First-principles data

We ran DFT-r2SCAN on Ru2W [P-3m1] and found that its elastic-constant Debye temperature TD is 357.3 K.

When defect chalcopyrite Ga2HgSe4 [I-4] (+0.75% uniaxial strain parallel to [001]) is calculated with MS2, the orientationally averaged effective hole mass (harmonic average) is 0.272 m_0.

We ran DFT-r2SCAN on Ru [Im-3m] and found that its atomic volume is 14.0 Å^3/atom. Measurements on Ru (P63/mmc) find a volume of 13.57 Å³/atom (diffraction).

When Co5Pd [P-6m2] (+2.4% (11-20) biaxial strain) is calculated with PET-OMat-S (machine-learned potential), the E_strained − E_unstrained is 13.63 meV atom⁻¹ and the average of the two in-plane principal stresses (tension taken as positive) is 7.621 GPa.

We ran DFT-PBE on C2N2Nb3Ta [Pmm2] and found that its lattice constant a is 3.052 Å, its lattice constant b is 5.456 Å, its lattice parameter c is 5.262 Å, its crystallographic density Dx is 9.698 g/cc, its mean nearest-neighbor separation is 2.216 Å and its shortest C–X distance (X in the first shell) is 2.214 Å.

We ran DFT (LDA) on ScInN2 [R-3m] and found that its computed Eg^dir is 2.545 eV.

When C [Fd-3m] (-1% biaxial strain in the (001) plane) is calculated with PBE+D3(BJ) (remark: without LO-TO splitting), the ω_max(Γ) is 1332 cm^-1. Experiment gives unstrained C (diamond, Fd-3m) a highest zone-centre phonon of 1332 cm⁻¹ (single crystal, Raman).

When HfO6Pb2Zr [R3m] (+2.4% (11-20) biaxial strain) is calculated with DFT-PBE, the atomic volume is 15.3 Å^3/atom.

When Co3Ru3TaTi [P4mm] (-1% (001) biaxial strain) is calculated with DFT-PBEsol, the atomic volume is 12.6 Å^3/atom.

When AlAs2CuP2 [C2] (-1% (001) biaxial strain) is calculated with DFT-PBEsol, the lattice constant a is 10.10 Å, the lattice constant b is 4.123 Å, the lattice parameter c is 6.961 Å, the crystallographic density Dx is 4.571 g/cc, the mean nearest-neighbor separation is 2.322 Å and the shortest As–X distance (X in the first shell) is 2.328 Å.

When Cu2FeSnSe4 [Fmm2] (-0.8% biaxial strain in the (100) plane) is calculated with DFT-PBE, the longest Se–X distance (X = first-shell neighbor) is 2.668 Å and the lattice strain Δd/d0 of the (100) planes is 0.686 %.

When Al2CdHfO6 [P-3m1] (-1.5% (0001) biaxial strain) is calculated with DFT (LDA), the E_strained − E_unstrained is 4.054 meV atom⁻¹ and the average of the two in-plane principal stresses (tension taken as positive) is -3.864 GPa.

We ran DFT-r2SCAN on BiLiS4Zn [I-4] (at p = 0.5 GPa) and found that its atomic volume is 23.8 Å^3/atom.

We ran DFT-PBE on AlCuNi [Cm] (+2.4% uniaxial strain parallel to [001]) and found that its lattice constant a is 10.38 Å, its lattice constant b is 2.775 Å, its lattice parameter c is 5.327 Å, its crystallographic density Dx is 6.656 g/cc, its mean nearest-neighbor separation is 2.474 Å and its shortest Ni–X distance (X in the first shell) is 2.434 Å.

When AlAsGaP [Pmm2] (+2.4% (010) biaxial strain) is calculated with r²SCAN+rVV10, the orientationally averaged effective hole mass (harmonic average) is 0.241 m_0, the E_strained − E_unstrained is 13.47 meV atom⁻¹ and the average of the two in-plane principal stresses (tension taken as positive) is 4.089 GPa.

We ran DFT-PBEsol on Rb4ZrSe4 [P-43m] (+1% biaxial strain in the (110) plane) and found that its crystallographic density Dx is 3.703 g/cc, its mean nearest-neighbor separation is 2.948 Å, its shortest Zr–X distance (X in the first shell) is 2.529 Å, its longest Zr–X distance (X = first-shell neighbor) is 2.530 Å and its lattice strain Δd/d0 of the (110) planes is -0.845 %.

We ran DFT-PBE on BaMg2P2 [P-3m1] and found that its elastic stiffness constant C33 is 102.3 GPa, its elastic stiffness constant C44 is 42.43 GPa, its Poisson's ratio (Voigt–Reuss–Hill average) is 0.204, its polycrystalline longitudinal elastic wave velocity vl is 5.603 km/s, its vt (polycrystal) is 3.417 km/s and its elastic-constant Debye temperature TD is 382.2 K.

When Na2OsO4 [P-62m] (-3.6% biaxial strain in the (0001) plane, other dimensions held) is calculated with DFT-PBE, the mean nearest-neighbor separation is 2.020 Å, the shortest Na–X distance (X in the first shell) is 2.231 Å and the longest Na–X distance (X = first-shell neighbor) is 2.724 Å.

We ran MACE-MPA-0 (machine-learned potential) on Fe2Ni3Pt3 [P4mm] (-1.5% (001) biaxial strain) and found that its E_strained − E_unstrained is 5.550 meV atom⁻¹ and its average of the two in-plane principal stresses (tension taken as positive) is -4.578 GPa.

When SeSnTeZn [P3m1] is calculated with WC, the E_f is -0.22 eV atom⁻¹.

We ran DFT-PBEsol on PbSrTi2O6 [P4mm] and found that its crystallographic density Dx is 6.724 g/cc, its mean nearest-neighbor separation is 2.055 Å, its lattice constant a is 3.898 Å, its lattice parameter c is 7.906 Å and its mean distance d_avg of the 12 nearest atoms from the Pb site is 2.791 Å.

We ran DFT-HSE06 on TiC3O8 [C2] and found that its computed bandgap is 4.22 eV.

When an isolated sheet of Br2Co is calculated with DFT-PBEsol, the vacuum work function is 5.67 eV.

We ran DFT-PBEsol on Cd2MgS3 [Imm2] (using the MgCd2Se3 cell parameters) and found that its computed bandgap is 1.30 eV.